{"compound": "FeRu₂Co₃Ni₆", "space_group": "Cm, No. 8", "method": "AM05", "remark": "doubtful: it includes the strain energy of another functional's geometry", "formation energy [eV per atom]": 0.1}
{"compound": "GaAl₅As₆", "space_group": "C2/m, No. 12", "system": "neutral Ga-on-Al antisite defect (site 3 of 3), simulation box of 36 atoms", "method": "DFT-PBE", "density of electronic states g(E) within roughly 0.4 eV on either side of the Fermi level [states/eV per atom]": 0.293}
{"compound": "InGaAlSb2As", "space_group": "C2", "method": "HSE06@PBE", "calculated electronic band gap [eV]": 0.8}
{"compound": "LuLaPt₂Bi₂", "space_group": "R3m, No. 160", "system": "neutral vacancy on the Bi sublattice (10-fold site), 24-atom cell, chemical potentials of the pure elements", "method": "PET-OMat-S (machine-learned potential)", "E_form [eV]": 2.7}
{"compound": "WMo₂C₃", "space_group": "P-6m2, No. 187", "method": "r²SCAN+SOC", "remark": "doubtful: it includes the strain energy of another functional's geometry", "formation energy [eV per atom]": -0.2}
{"compound": "zinc-blende CdS", "lab value": "volume 24.81 Å³/atom (diffraction)", "method": "PET-MAD-S 1.6 (machine-learned potential)", "volume per atom [Å3/atom]": 25}
{"compound": "wurtzite ZnSe", "space_group": "P6₃mc, No. 186", "system": "(10-10)-oriented surface, 13.8 Å thin film", "lab value": "ZnSe (F-43m): ionisation energy 6.82 eV (vacuum-cleaved surface)", "method": "DFT-PBE", "E_vac − E_VBM [eV]": 5.7}
{"compound": "ScTaGaAl", "system": "(110)-oriented film, ~7 Å thick, indexed on the ordered crystal's axes, outermost Al replaced by Zn", "method": "DFT-PBEsol", "mean nearest-neighbor separation [Å]": 2.714, "height difference Δz between the highest and lowest atoms [Å]": 5.128, "separation between a replacement atom and the closest atom in the rest of the thin film [Å]": 2.665}